When indium incorporated on the magnesium sublattice in wurtzite-derived MgGeN2 (substitution level 1/8) is calculated with PBE (remark: doubtful: it includes the strain energy of another functional's geometry), the ΔE_sub is 3.49 eV.
When the Fe-Co-Ni compound Fe3Co2Ni7 (space group Pmm2) is calculated with WC, the D(E) averaged from about 0.4 eV below to about 0.4 eV above EF is 0.808 states/eV per atom, the spin polarization near the Fermi level is -50.03 % and the largest local magnetic moment (spin contribution) is 2.857 Bohr magnetons.
We ran SevenNet-l3i5 (machine-learned potential) on GeSiN2O (space group P21) and found that its ΔEf is -1.11 eV per atom.
When Ti2NP (space group R-3m) is calculated with r2SCAN (remark: doubtful: the average over energy may be far from the value at the Fermi level itself, and can even change the other way), the D(E) averaged from about 0.4 eV below to about 0.4 eV above EF is 0.420 states/eV per atom.
We ran WC on a neutral V-on-Co antisite in VCoSi (space group F-43m) (24-atom cell, from the pure elements) (remark: doubtful: it includes the strain energy of another functional's geometry) and found that its formation enthalpy is 4.17 eV.
We ran r2SCAN on the (001) surface plane of sodium zinc cadmium sulfide (Na4ZnCdS4) (space group I222) (film thickness 10.9 Å) and found that its ionization potential (IP) is 5.08 eV.
In experiments on CuBr (F-43m), the optical gap is 2.97 eV (the lowest exciton, extrapolated to 0 K). When γ-CuBr (space group F-43m) is calculated with PBEsol, the calculated largest spacing between adjacent energy levels near the Fermi level is 0.406 eV and the calculated E_LUMO − E_HOMO is 0.406 eV.
When a neutral tellurium vacancy (site 3 of 6) in Bi5SbTe6 (space group P3m1) (36-atom host supercell, chemical potentials taken from the elemental phases) is calculated with PET-OMat-S+D3(BJ) (machine-learned potential), the formation enthalpy is 1.74 eV.
When Ge5S2Te3(010) surface (space group Cm) (film thickness 8.0 Å) is calculated with PBE (remark: doubtful: it includes the strain energy of another functional's geometry), the surface energy γ is 0.17 J m-2.
When a neutral Zn vacancy in B2 TiZn (space group Pm-3m) (32-atom cell) is calculated with PBEsol (remark: doubtful: the moment doesn't fit the electron count, so bands are partly filled on this k-mesh), the total spin magnetic moment of the cell is 0.531 Bohr magnetons and the largest local magnetic moment (spin contribution) is 0.029 Bohr magnetons.
When PtPdNi2Si2Ge2 (space group Pm) is calculated with SCAN, the D(E) averaged from about 0.4 eV below to about 0.4 eV above EF is 0.250 states/eV per atom.
When Sn3PtSe2S6 (space group R-3m) is calculated with PBEsol, the reciprocal of the direction-averaged inverse hole effective mass is 0.657 m_e and the ΔH_mix relative to Sn3PtS8 (R-3m) and Sn3PtSe8 (R-3m) is 7.991 meV/atom.